Task: estimate the r²SCAN result for a (110) film of AlAs (about 8 Å thick, with P for the outermost As).
Answer: electron affinity χ 4.28 eV

Q: What does HSE06 give for In<sub>2</sub>NAs(100) [Pmn2<sub>1</sub>] (3.9 Å thick layer)?
A: The electron affinity χ is 3.32 eV.

Task: estimate the PBE result for a 2D sheet of Pt<sub>3</sub>S<sub>3</sub>Te<sub>2</sub>Se (remark: doubtful).
Answer: electron affinity χ 3.88 eV

Task: estimate the PBEsol result for ScGaO<sub>3</sub>(100) [C2/m] (12.5 Å thick layer).
Answer: electron affinity χ 2.99 eV

Task: estimate the PBE result for MgZn<sub>3</sub>O<sub>4</sub>(010) [Amm2] (11.9 Å thick layer).
Answer: electron affinity χ 5.82 eV

Task: estimate the rSCAN result for wurtzite BeSe(11-20) (3.7 Å thick layer).
Answer: electron affinity χ 2.55 eV

Q: What does PBEsol give for YTeCl(11-20) [P6<sub>3</sub>mc] (4.2 Å thick layer)?
A: The electron affinity χ is 3.87 eV.

Task: estimate the PBEsol result for wurtzite InN(11-20) [P6<sub>3</sub>mc] (7.2 Å thick layer).
Answer: electron affinity χ 4.91 eV
Experiment gives InN (P63mc) an electron affinity of 5.8 eV (approximate).

Task: estimate the PBEsol result for a 2D sheet of SnPb<sub>3</sub>S<sub>2</sub>Se<sub>2</sub> (remark: doubtful).
Answer: electron affinity χ 3.01 eV

Q: What does PW91 give for hexagonal CdS(11-20) (10.5 Å thick layer)?
A: The electron affinity χ is 4.45 eV.
Experiment gives CdS (P63mc) an electron affinity of 4.8 eV (single crystal, photoemission).

Q: What does PBEsol give for chalcopyrite CuInS<sub>2</sub>(110) [I-42d] (7.8 Å thick layer)?
A: The electron affinity χ is 4.40 eV.
As measured, CuInS2 (chalcopyrite, I-42d) has an electron affinity of 4.04 eV.

Q: What does PBE+rVV10L give for scheelite ZrGeO<sub>4</sub>(001) (10.5 Å thick layer)?
A: The electron affinity χ is 3.69 eV.

Task: estimate the r²SCAN result for wurtzite AlN(11-20) [P6<sub>3</sub>mc] (9.3 Å thick layer).
Answer: electron affinity χ 2.56 eV
Experiment gives AlN (wurtzite, P63mc) an electron affinity of 1.9 eV (298 K).

Task: estimate the PBE result for the (001) surface of MgSiO3 [Pnma] (4.8 Å film).
Answer: electron affinity χ 2.73 eV

Q: What does PBE+D4 give for the (10-10) surface of NiAs-type MgTe [P63/mmc] (18.1 Å film)?
A: The electron affinity χ is 4.48 eV.

Task: estimate the LDA result for a 2D sheet of W<sub>3</sub>MoS<sub>8</sub> [Cm] (1-layer-thick film).
Answer: electron affinity χ 4.19 eV

Task: estimate the PBE result for In<sub>3</sub>Ga<sub>2</sub>P<sub>5</sub>(100) [I-4m2] (4.1 Å thick layer).
Answer: electron affinity χ 3.94 eV

Task: estimate the PW91 result for Sn<sub>2</sub>GeSeTe<sub>2</sub>(010) [P2<sub>1</sub>/m] (4.3 Å thick layer).
Answer: electron affinity χ 3.69 eV

Q: What does r²SCAN give for the (110) surface of rock-salt KCl [Fm-3m] (15.8 Å film)?
A: The electron affinity χ is 0.91 eV.
Experiment gives KCl (Fm-3m) an electron affinity of 0.413 eV.

Q: What does PBE+D3(BJ) give for BaPbH<sub>6</sub>(11-20) [R-3m] (7.2 Å thick layer)?
A: The electron affinity χ is 4.14 eV.

Task: estimate the PBE result for InGaAs<sub>2</sub>(11-20) [R3m] (8.4 Å thick layer).
Answer: electron affinity χ 4.02 eV

Task: estimate the PBE result for LaAuO<sub>2</sub>(11-20) [R-3m] (5.8 Å thick layer).
Answer: electron affinity χ 1.89 eV

Task: estimate the HSE06@PBE result for a sheet of YOI [P4/nmm] (2 layers).
Answer: electron affinity χ 2.22 eV

Task: estimate the PBE result for Ge<sub>4</sub>Si(100) [C2/m] (H-passivated thin film, t = 11.6 Å).
Answer: electron affinity χ 3.77 eV